[r2SCAN+rVV10] CsLa2AgTe4 [Cmcm]: density = 5.74 g/cm³, energy above competing phases = 1 meV/atom, cohesive energy = 4.30 eV/atom
[r2SCAN] intermetallic LuNi3 [#115], neutral vacant Ni site, Ni-rich: formation energy = 0.76 eV
[r2SCAN] nickel indium tin antimonide (Ni3InSn4Sb) [#164]: magnetic moment = 0.00 μB per atom
[PBEsol] Ti4SiB7 [#63]: volume = 9.0 Å³ per atom
[r2SCAN+U] chromium molybdenum oxide (Cr3MoO6) [#146], (01-12) surface plane: surface energy = 1.60 J/m²
[r2SCAN] tantalum tungsten boride (TaWB2) [#12], (211) surface plane (remark: on (211), next to B, Ta and W): energy of N2's fragments side by side in r2SCAN = -1.72 eV
[HSE06] gallium ferrite [#12]: magnetic moment = 0.00 μB per atom; vs observed: FeGaO3 (orthorhombic Pc2_1n, Pna21): saturation moment per atom 0.09 μB (ceramic, 5 K, vibrating sample magnetometry)
[r2SCAN] sodium strontium zinc oxide (NaSr5Zn6O12) [#31] (remark: the magnetic order is undecided): magnetic moment = 0.04 μB per atom
[r2SCAN+rVV10] zirconium silver mercury antimonide (Zr15Ag2Hg2Sb) [#166], (20-25) surface plane: surface energy = 1.87 J/m²
[r2SCAN+rVV10] In7Te8I5 [P1]: formation energy = -0.48 eV per atom
[r2SCAN] scandium nickel boride (ScNiB2) [#63]: magnetic moment = 0.00 μB per atom
[r2SCAN] Sr7Ru12O36(O2)2 [C2/m]: density = 4.94 g/cm³, energy above competing phases = 25 meV/atom, cohesive energy = 5.03 eV/atom
[r2SCAN] tantalum hemicarbide [#60], neutral vacant Ta site: energy of a vacancy of the least electronegative element = 5.20 eV, change of the net moment by a vacancy = 0.00 μB
[r2SCAN] Zr7In3N2 [Cmmm]: volume = 19.1 Å³ per atom
[r2SCAN] LaHf2NbC2N2 [#166]: shear modulus = 157 GPa, Young's modulus = 385 GPa
[r2SCAN+rVV10] Ag3Sn2Si3P6 (100) [#217] (remark: may be polar): surface energy = 1.11 J/m²
[r2SCAN+rVV10] MoHg8P15 [Cm]: formation energy = 0.10 eV per atom
[r2SCAN] intermetallic Y2Hf3 [#63]: volume = 26.9 Å³ per atom
[r2SCAN] Lu7AgGe4O20 [#2]: bulk modulus = 94 GPa
[r2SCAN] zinc beryllium sulfide (ZnBeS2) [#122]: formation energy = -1.09 eV per atom
[PBEsol] magnesium orthotitanate [#91]: bulk modulus = 154 GPa; vs observed: Mg2TiO4 (cubic inverse spinel, Fd-3m): bulk modulus 152 GPa (ultrasonic measurements)
[r2SCAN] iridium vanadium oxide (IrVO4) [#65]: formation energy = -1.76 eV per atom
[r2SCAN] scandium tin oxide (Sc2SnO) [#152]: magnetic moment = 0.00 μB per atom
[r2SCAN, with faces that a learned potential relaxed and DFT didn't] dysprosium iron silicide (DyFeSi) [#129], face: (0 0 1): formation energy of a 5 nm particle, from slabs that a learned potential relaxed and DFT didn't = -0.331 eV per atom
[r2SCAN+rVV10] silver bismuth telluride [#166]: bulk modulus = 56 GPa
[r2SCAN+rVV10] La3CSb [Pm-3m]: volume = 27.6 Å³ per atom
[r2SCAN] palladium zinc arsenide (Pd30Zn4As) [#12]: volume = 14.8 Å³ per atom
[LDA] tetragonal bismuth oxide bromide [#129]: magnetic moment = 0.00 μB per atom
[r2SCAN+rVV10] Sc13Hf15N29 [R3m]: formation energy = -2.14 eV per atom
[r2SCAN] inverse perovskite Ca3SnO: volume = 22.4 Å³ per atom; vs observed: volume 22.59 Å³/atom (diffraction)
[r2SCAN] Cr3MnFe4Al8Si8 (010) [#35]: surface energy = 1.64 J/m²
[HSE06, as a correction to r2SCAN+rVV10] lithium cadmium indium sulfide (LiCd2InS4) [#10], (001) surface plane, atoms: relaxed in HSE06: ionisation energy by HSE06 = 7.29 eV, electron affinity by HSE06 = 4.92 eV